Task: estimate the PET-OMAD-S (machine-learned potential) result for rhombohedral IrRbS₂ (space group R3m, rhombohedral) (remark: without LO-TO splitting).
Answer: top zone-centre optical mode 344 cm^-1

Task: estimate the DFT (PBEsol) result for monoclinic ZrLiCsBr₄Cl₂ (space group C2, monoclinic) (remark: doubtful).
Answer: harmonic mean of the directional hole effective masses 5.222 m_0

Task: estimate the AM05 result for VRuGa (space group I4mm).
Answer: in-plane ρλ product 14.23 10⁻¹⁶ Ω m² and ρ0λ along c 20.74 10⁻¹⁶ Ω m²

Q: What does PET-OMat-S (machine-learned potential) give for cubic AlRh₇ (space group Fm-3m, cubic)?
A: The lowest optical phonon frequency at Γ (imaginary shown as negative) is 107.5 cm^-1.

Task: estimate the DFT (r2SCAN) result for rhombohedral CuCa₂O₂I (space group R-3m, rhombohedral).
Answer: mass per unit volume 4.035 g/cm³, mean nearest-neighbor separation 2.222 Å, lattice constant a 3.861 Å, cell length c 28.94 Å and mean I-site bond distance (CN = 6) 3.304 Å

Task: estimate the PET-OMAD-S (machine-learned potential) result for TaAu (space group P4/nmm) (-2.4% uniaxial strain along [100]).
Answer: V/N 17.0 Å³ per atom

Task: estimate the DFT (PBEsol) result for trigonal Al₂BAs₃ (space group P3m1, trigonal) (under uniaxial strain of +1% in the [0001] direction).
Answer: V/N 19.9 Å³ per atom

Task: estimate the hybrid DFT (HSE06) result for trigonal Si₅C (space group P3m1, trigonal).
Answer: density of states N(E) averaged over approximately EF ± 0.2 eV 0.016 states/eV per atom

Q: What does DFT (r2SCAN) give for trigonal PtPdSb₂ (space group P-3m1, trigonal)?
A: The V/N is 20.8 Å³ per atom.

Task: estimate the DFT (PBEsol) result for CoAlGe (space group P4/nmm).
Answer: total magnetic moment per atom 0.13 Bohr magnetons per atom

Q: What does DFT (PBEsol) give for tetragonal InPt₂Mg (space group P4/mmm, tetragonal)?
A: The density of states N(E) averaged over approximately EF ± 0.2 eV is 0.269 states/eV per atom, the C11 is 157.6 GPa, the C12 is 165.9 GPa, the C13 is 111.6 GPa, the C33 is 260.0 GPa and the C44 is 71.16 GPa.

Q: What does DFT (r2SCAN) give for trigonal NbSi₅C₆ (space group P3m1, trigonal)?
A: The V/N is 11.0 Å³ per atom.

Task: estimate the DFT (r2SCAN) result for monoclinic Pd₈V₃Nb (space group C2/m, monoclinic).
Answer: density of states N(E) averaged over approximately EF ± 0.4 eV 0.763 states/eV per atom

Q: What does N12 give for PbCdBr2I2 (space group C2/m)?
A: The electron effective mass m* is 0.38 m_0.

Q: What does hybrid DFT (HSE06) give for tetragonal ZnPt₂Ag (space group I-4m2, tetragonal)?
A: The V/N is 15.4 Å³ per atom.

Q: What does optB88-vdW give for zinc-blende AlN ((001) in-plane biaxial strain of -1%)?
A: The V/N is 10.6 Å³ per atom.
Measurements on unstrained AlN (P63mc) find a volume of 10.43 Å³/atom (diffraction).

Q: What does DFT (r2SCAN) give for monoclinic GaAl₃Ta₄B₄ (space group Cm, monoclinic)?
A: The average bond length from Al to its 9 closest atoms is 2.704 Å and the average bond length from Ga to its 9 closest atoms is 2.710 Å.

Q: What does PBEsol+DMFT give for CsCl-type VFe ((001) in-plane biaxial strain of -3%, no out-of-plane cell relaxation)?
A: The calculated energy band gap is 0.00 eV.

Q: What does r2SCAN+rVV10 give for monoclinic NbBaP₂O₈ (space group C2/m, monoclinic) (under uniaxial strain of +2.25% in the [100] direction)?
A: The V/N is 14.5 Å³ per atom.

Q: What does DFT (PBEsol) give for tetragonal Ca₂SeF₂ (space group I4/mmm, tetragonal) (remark: doubtful: it relaxed to a cell whose proportions differ from the given one's by over 8%)?
A: The mean electronic dielectric constant ε∞ is 4.410, the directionally averaged long-wavelength refractive index is 2.100 and the refractive index difference ne − no is -0.275.

Task: estimate the r2SCAN+D3(BJ)-ATM result for rhombohedral Lu₂TeS (space group R3m, rhombohedral).
Answer: ΔEf -1.79 eV per atom

Q: What does hybrid DFT (HSE06) give for tetragonal ZnAgAu₂ (space group P4/mmm, tetragonal) (at 3 GPa)?
A: The calculated energy band gap is 0.00 eV.

Task: estimate the DFT (r2SCAN) result for rhombohedral YNaSSe (space group R3m, rhombohedral) (remark: without LO-TO splitting).
Answer: top zone-centre optical mode 262 cm^-1

Q: What does SevenNet-l3i5 (machine-learned potential) give for half-Heusler YPdSb (space group F-43m) (-3.6% biaxial strain in the (001) plane)?
A: The V/N is 23.4 Å³ per atom.